DFT results

Compound	Space group	Case	Theory	Remark	Result	experiment
rhombohedral Sr12Ag3Pt intermetallic	R-3	-	MACE-MPA-0 (machine-learned potential)	-	arithmetic mean of the Voigt and Reuss shear moduli 7.88 GPa; VRH Young's modulus 20.21 GPa; ω_max(Γ) of the simulation cell 124.3 1/cm; Sr3Pt–Sr3Ag mixing energy (R-3c endmembers as reference) -4.123 meV per atom; Poisson's ratio νH in the Hill approximation 0.282; aggregate compressional wave velocity VP 2.706 km s⁻¹	-
rhombohedral HfZn3Ga3 intermetallic	R-3m	substitutional Pb on the Ga site (Pb_Ga), sublattice concentration 1/12	optB88-vdW	-	substitutional energy 1.1 eV	-
trigonal lithium thorium bromide Li2ThBr6	P-31m	-	MACE-MPA-0+D3(BJ) (machine-learned potential)	-	elastic stiffness constant C44 4.10 GPa; Poisson's ratio νH in the Hill approximation 0.276	-
hexagonal Ca5Ir3S9O3	P-62m	-	r²SCAN	-	magnetization M 0.1 Bohr magnetons per atom	-
tetragonal ordered Mg0.2Cd0.8S	I-4m2	-	rSCAN	-	computed direct band gap 1.847 eV	-
rock-salt GaTe	-	substitutional Ge on the Ga site (Ge_Ga), sublattice concentration 1/27	HSE06	doubtful	mean density of states in a window of roughly ±0.4 eV centred on EF 0.430 states/eV per atom	-
Hg2Zn2Se3Te	R3m	-	GGA-PBEsol	-	computed gap between the highest occupied and lowest unoccupied levels 0.000 eV	-
orthorhombic Sr3CaRh2Ag2N2	Fmmm	-	r2SCAN+SOC	-	V/N 21 Å³ per atom	-
monoclinic indium gallium aluminum phosphide InGa3AlP5(010) surface	Cm	7.8 Å slab	GGA-PBEsol	-	CBM depth below vacuum 4.2 eV	-
orthorhombic tantalum oxide Ta2O5	Cmmm	substitutional Cr on the Ta site (Cr_Ta), sublattice concentration 1/8	r2SCAN+rVV10	-	total spin moment per cell 1 Bohr magnetons; maximum local spin moment 0.944 Bohr magnetons	-
orthorhombic francium copper oxide FrCuO(100) surface	Cmcm	15.2 Å slab	GGA-PBEsol	-	IP 2.4 eV	-
Ni2BiSbP2	P21	-	r²SCAN	-	ΔEf -0.2 eV atom⁻¹	-
monoclinic PdIn intermetallic	C2/m	(100) surface plane, 6.6 Å slab	HISS	doubtful: it includes the strain energy of another functional's geometry	surface energy σ 1.4 J m-2	-
orthorhombic yttrium rhodium germanide YRhGe	Pnma	neutral Ge-site vacancy (V_Ge), periodic cell with 24 atoms	HSE06	-	mean density of states in a window of roughly ±0.4 eV centred on EF 0.416 states/eV per atom	-
hexagonal Mg14NiSn intermetallic	P-6m2	neutral Mg-site vacancy (V_Mg) (next to 10 Mg and 2 Ni), periodic cell with 32 atoms	rMS-RPBEl	-	mean density of states in a window of roughly ±0.4 eV centred on EF 0.364 states/eV per atom	-
β-InSe	-	substitutional Hf on the In site (Hf_In), sublattice concentration 1/16	HSE06+D3(BJ)	-	computed widest DOS gap near the Fermi level EF 0.938 eV; computed gap between the highest occupied and lowest unoccupied levels 0.000 eV	InSe (P63/mmc): band gap 1.34 eV (as the energy of the lowest free exciton, at 17 K, by optical absorption, on a single crystal)